| formula | symmetry | system | experiment | method | remark | result |
|---|---|---|---|---|---|---|
| rhombohedral Ga₄Al₃P₇ | R3m | ordered R3m structure with 29% unlike-atom pairs | - | LAK | doubtful: it includes the strain energy of another functional's geometry | formation energy -0.66 eV per atom |
| ScGe2SbSe5 | P3m1 | - | - | PET-OMAD-S (machine-learned potential) | doubtful: it includes the strain energy of another functional's geometry | formation energy -0.63 eV per atom |
| orthorhombic Pb₄S₂SeTe | Pmmm | - | - | r2SCAN | - | volume 29.6 Å³ per atom |
| tetragonal TiTa₂Nb₂Ru₅ | P4/mmm | at 7.5 GPa | - | PBE | - | volume 15.3 Å³ per atom |
| MnFeNiAl | F-43m | - | - | HSE06 | - | largest spin moment on one atom 3.483 μB |
| ZrTe₂ (zirconium ditelluride) | - | atomically thin sheet, biaxial in-plane strain ε = +6% | - | PET-OMAD-S (machine-learned potential) | - | lowest optical phonon at the zone centre (negative if imaginary) 96.52 cm⁻¹ |
| trigonal MgCd₂BeS₄ | P3m1 | - | - | PET-OMat-S (machine-learned potential) | - | lowest optical phonon at the zone centre (negative if imaginary) 34.93 cm⁻¹ |
| cubic Cs₂CuF₆ | Fm3̄m | -4.5% (001) biaxial strain | - | PBEsol | - | largest spin moment on one atom 0.439 μB; mean in-plane stress, positive in tension -0.970 GPa |
| Ba2ZrPbO6 | I4/m | - | - | PBEsol | - | volume 15.0 Å³ per atom |
| silicon-III | - | - | - | PBE | - | energy relative to the diamond structure 159.5 meV/atom |
| hexagonal ZrV₆Sb₆ | P6/mmm | - | - | PBE | - | largest spin moment on one atom 0.000 μB |
| tetragonal GeSi₃ | P4̄m2 | - | - | PBEsol | - | shear modulus (Hill average) 59.30 GPa; Young's modulus (Hill average) 145.1 GPa; elastic constant C11 174.9 GPa; elastic constant C12 30.77 GPa; elastic constant C13 57.68 GPa |
| wurtzite AlN | P63mc | - | shear modulus = 131 GPa (ceramic, average over several tests, plate impact tests), Young's modulus = 350 GPa (hexagonal, ceramic), C11 = 410.5 GPa (single crystal, 300 K), C12 = 140 GPa (wurtzite, 300 K), C13 = 98.9 GPa (single crystal, ultrasonic pulse-echo) | LDA | - | shear modulus (Hill average) 123.8 GPa; Young's modulus (Hill average) 310.6 GPa; elastic constant C11 396.4 GPa; elastic constant C12 144.5 GPa; elastic constant C13 112.8 GPa |
| orthorhombic CsNS | Amm2 | - | - | r2SCAN+D4 | - | density of states within about 0.2 eV of the Fermi level 0.898 states/eV per atom; mean Fermi velocity 3.056 10⁵ m/s |
| orthorhombic Zn₃SSe₂ | Cmc2₁ | -4.5% (100) biaxial strain | - | r2SCAN | - | theoretical band gap 2.33 eV |
| Al5PAs3Sb | Cm | - | - | GFN1-xTB (tight binding) | - | elastic Debye temperature 319.2 K |